We ran MACE-MPA-0 (machine-learned potential) on GdPdSn (P-62m, hexagonal) (on the lattice of GdPdAl) and found that its bulk modulus is 132 GPa.
We ran PET-OMat-S (machine-learned potential) on IrMn3Ag2 (Pm, monoclinic) (remark: doubtful) and found that its bulk modulus is 107 GPa.
When Al2W5 (R-3m, rhombohedral) is calculated with DFT-PBEsol, the bulk modulus is 226 GPa.
We ran DFT-r2SCAN on TiCo (Pnma, orthorhombic) and found that its bulk modulus is 172 GPa. In experiments on TiCo (Pm-3m), the bulk modulus is 154 GPa.
We ran DFT-PBEsol on MoIrCo (P21/m) and found that its bulk modulus is 319 GPa.
We ran PET-OMat-S (machine-learned potential) on CaNiSi2 (Cmmm, orthorhombic) and found that its bulk modulus is 92 GPa.
When In8P7Sb (P-4m2, tetragonal) is calculated with DFT-PBEsol, the bulk modulus is 63 GPa.
When Sc3AuGa3Ge2 (P-62m) (on the lattice of Sc3NiGa3Ge2) is calculated with MACE-MPA-0 (machine-learned potential), the bulk modulus is 144 GPa.
We ran r²SCAN+D3(BJ) on C14H8S2 (P2_1/c, monoclinic) and found that its bulk modulus is 12 GPa.
We ran PET-OMAD-S (machine-learned potential) on Zn2CdHgSe4 (I-42m, tetragonal) and found that its bulk modulus is 56 GPa.
When Cs2S5 (C2/m) is calculated with DFT-r2SCAN, the bulk modulus is 20 GPa.
When MgAgCd2Te4 (Ama2, orthorhombic) is calculated with PET-MAD-S 1.6 (machine-learned potential), the bulk modulus is 39 GPa.
We ran DFT-HSE06 on RhCo2Ir2Al5 (P4/mmm, tetragonal) (remark: doubtful) and found that its bulk modulus is 191 GPa.
When IrNi12Ga3 (P4/mmm, tetragonal) is calculated with MACE-MPA-0 (machine-learned potential), the bulk modulus is 187 GPa.
When MgZr3N4 (Pm-3m, cubic) is calculated with PET-OMat-S (machine-learned potential), the bulk modulus is 224 GPa.
When TiTaCo3Cu (R3m, rhombohedral) is calculated with EAM (force field), the bulk modulus is 172 GPa.